Crystal & Space group & Theory & Calculated band gap [eV] & measured \\
\hline
K2SrBeI4Br2 & C2/c & HSE06 hybrid DFT & 4.7 & - \\
MnCoGe & Pnma, no. 62 & r2SCAN meta-GGA & 0.0 & - \\
PbZrO₃ & P4/nmm, no. 129 & HSE06 hybrid DFT & 3.7 & - \\
Ba2CuO3 & C2/m & r2SCAN+U & 0.7 & - \\
Fe2Ga3N5 & I-4m2 & DFT (PBEsol) & 0.0 & - \\
LaHgGaTiO₆ & Pc, no. 7 & r2SCANh & 2.9 & - \\
ZnGa₂GeN₄ & Cmc2₁, no. 36 & r2SCAN meta-GGA & 2.0 & ZnGa2GeN4 (alloy, P63mc): band gap 3.02 eV \\
Ba₃LaO₄ & C2/m, no. 12 & r2SCAN meta-GGA & 0.0 & - \\
GeO(SeO₃) & Pnma, no. 62 & HSE06 hybrid DFT & 4.4 & - \\
PdBe₂ & R3̄m, no. 166 & r2SCAN meta-GGA & 0.0 & - \\
Cs4KBaNi6O12 & P-1 & r2SCANh & 1.8 & - \\
TlNbO₂F₂ & Pc, no. 7 & HSE06 hybrid DFT & 4.2 & - \\
Zr₃TiO₈ & P2₁, no. 4 & r2SCAN+rVV10 & 2.9 & - \\
LiVS₂ & R3m, no. 160 & r2SCAN meta-GGA & 0.6 & - \\
KNbS2 & P63/mmc & r2SCAN+rVV10 & 1.0 & - \\
YAgO₂ & R3̄m, no. 166 & HSE06 hybrid DFT & 2.7 & - \\